DFT results

HSE06 hybrid DFT predicts that ZnCa2AsN (P2_1/m, monoclinic) has a theoretical lowest direct bandgap of 1.72 eV.

Meep, on r²SCAN predicts that HoCd3Pb (Cmmm) has a wire-grid PER at 193 nm of 6.9 dB and a wire-grid polarizer transmittance at 193 nm of 25 %.

r2SCAN meta-GGA gives VCsTeO6 (Imma, orthorhombic) a mass per unit volume of 5.36 g/cm³, a formation energy ΔEcp relative to the most competing phases of 33 meV atom⁻¹ and a cohesive energy Ec of 4.60 eV/atom.

DD-r²SCANH with spin-orbit coupling gives tetragonal SrHfO3 (I4/mcm) a theoretical bandgap of 6.74 eV. Experiment gives SrHfO3 (cubic perovskite, Pm-3m) a band gap of 6.1 eV.

r²SCAN+rVV10 predicts that the (331) surface of Cs2NaSbBr6 (Fm-3m) has a surface energy of 0.28 J/m2.

DD-RSH-CAM predicts that praseodymium orthovanadate (I4_1/amd, tetragonal) (remark: 4f levels left out) has a theoretical bandgap of 6.23 eV. Measurements on PrVO4 (I41/amd) find a band gap of 3.06 eV (optical absorption).

an independent-particle absorption spectrum (r²SCAN, shifted to HSE06's gap) predicts that 4H-zinc sulphide has a theoretical energy of the absorption threshold above the fundamental gap of 0.03 eV, an optical anisotropy Δn (589 nm) of 0.010 and a RI at 589 nm of 2.37. Experiment gives ZnS (phase not stated) a refractive index of 2.37 (mean index). Experiment gives ZnS (wurtzite, P63mc) a size of the birefringence of 0.004 (single crystal, at 1400 nm).

r2SCAN meta-GGA gives Bi4Cs3 (Immm, orthorhombic) a magnetic moment of 0.00 μB per atom.